Q: What does HSE give for CsKIn2O2 [Cm]?
A: The theoretical min. direct gap is 1.944 eV.

Q: What does r²SCAN give for Ta2Sr2O7 [Cmcm, No. 63]?
A: The theoretical min. direct gap is 3.477 eV.
Experimentally, Ta2Sr2O7 (Cmcm) has a band gap of 4.6 eV.

Q: What does HSE give for CsTaN2 [Fd-3m] (on the lattice of CsVN2)?
A: The theoretical min. direct gap is 3.906 eV.

Task: estimate the HSE result for Al2GaInN4 [C2/m, No. 12] (at a pressure of 5 GPa).
Answer: theoretical min. direct gap 3.634 eV

Task: estimate the HSE result for Bi4CdZnSr4 [Cm, No. 8] (under biaxial strain of +3.6% in the (001) plane, other dimensions fixed).
Answer: theoretical min. direct gap 0.302 eV

Q: What does r²SCAN give for Ag2MgSiS4 [I-42m, No. 121]?
A: The theoretical min. direct gap is 2.067 eV.

Task: estimate the SCAN0 result for Ga3InN4 [P-4m2, No. 115] (+2.25% uniaxial deformation along [100]).
Answer: theoretical min. direct gap 2.830 eV
Experiment gives In0.25Ga0.75N (alloy, wurtzite, P63mc) a band gap of 2.71 eV (film, spectroscopic ellipsometry).

Q: What does HSEsol give for BeKP [P-6m2, No. 187]?
A: The theoretical min. direct gap is 1.982 eV.

Task: estimate the GGA-PBEsol result for TiHf2SiO8 [I-4m2, No. 119] (at a pressure of 6 GPa).
Answer: theoretical min. direct gap 3.890 eV

Q: What does HSE give for BaB2HfO6 [R-3c]?
A: The theoretical min. direct gap is 6.539 eV.

Task: estimate the DD-r2SCANH result for Sr4S2BrCl3 [Cm, No. 8].
Answer: theoretical min. direct gap 6.297 eV

Q: What does HSE12 give for CaBaGe2O6 [Fm-3m, No. 225]?
A: The theoretical min. direct gap is 2.481 eV and the hole conductivity effective mass (directional harmonic mean) is 0.916 m0.

Q: What does r²SCAN give for Zn5MgO6 [C222, No. 21]?
A: The theoretical min. direct gap is 1.577 eV.

Q: What does HSE give for Pb7S5Se2 [R3m, No. 160]?
A: The theoretical min. direct gap is 2.159 eV.

Q: What does DD-PBE0 give for AlScN2 [P4/mmm, No. 123] (at a pressure of 2 GPa)?
A: The theoretical min. direct gap is 1.364 eV.

Q: What does GGA-PBEsol give for Ga2ScYN4 [C2/m, No. 12] (with the lattice vectors of YScIn2N4)?
A: The theoretical min. direct gap is 1.412 eV.

Task: estimate the HLE16 result for GaAuMg2S4 [I-42m, No. 121].
Answer: theoretical min. direct gap 2.750 eV

Task: estimate the HSE result for BaCa4Te5 [I4/mmm, No. 139] (with the lattice vectors of Ca4PbTe5).
Answer: theoretical min. direct gap 2.014 eV

Task: estimate the DSH result for Sn3Ge2S10 [P-3m1, No. 164] ((0001) plane strained biaxially by -0.8%).
Answer: theoretical min. direct gap 2.184 eV

Q: What does HSE give for Hg2Mg2SSe3 [P3m1, No. 156]?
A: The theoretical min. direct gap is 1.027 eV and the hole conductivity effective mass (directional harmonic mean) is 0.321 m0.

Task: estimate the revPBE0 result for zinc-blende ZnSe [F-43m] (-2% biaxial strain in the (110) plane).
Answer: theoretical min. direct gap 3.179 eV
As measured, unstrained ZnSe (F-43m) has a band gap of 2.82 eV.

Task: estimate the LDA result for KCsH2Cl4 [I422, No. 97].
Answer: theoretical min. direct gap 5.202 eV

Q: What does DSH give for NaLaS2 [R-3m]?
A: The theoretical min. direct gap is 4.579 eV.

Q: What does GGA-PBEsol give for KCdBiCl6 [P312]?
A: The theoretical min. direct gap is 3.966 eV.